First-principles data

HSE run on LiCN (Pnma) finished: a = 8.600 Å, b-axis length = 3.687 Å, mass density = 1.019 g/cm3, mean nearest-neighbour distance = 1.461 Å; vs experimental value: a = 8.73, b = 3.73, c = 6.52 Å (diffraction, on the paper's own axes), density 1.0755 g/cm³ (orthorhombic)
r²SCAN run on AlBN₂ (P4̄m2, no. 115), at 4 GPa finished: a = 2.783 Å, lattice constant c = 8.167 Å, mass density = 3.454 g/cm3, mean nearest-neighbour distance = 1.705 Å, shortest center-to-vertex distance in the Al coordination polyhedron = 1.821 Å, longest Al–X distance (X = first-shell neighbor) = 1.828 Å
r²SCAN run on AgCuAl₂O₄ (P6̄m2, no. 187), (0001)-plane biaxial strain: -1% finished: a = 2.834 Å, lattice constant c = 11.82 Å, mass density = 5.847 g/cm3, mean nearest-neighbour distance = 1.913 Å, shortest center-to-vertex distance in the O coordination polyhedron = 1.866 Å, longest O–X distance (X = first-shell neighbor) = 2.112 Å
r²SCAN run on Sr₂ZnPBi (P2₁/m, no. 11) finished: a = 7.647 Å, b-axis length = 4.500 Å, lattice constant c = 9.456 Å, mass density = 5.128 g/cm3, mean nearest-neighbour distance = 2.641 Å, lattice angle β of the conventional cell = 107.0 deg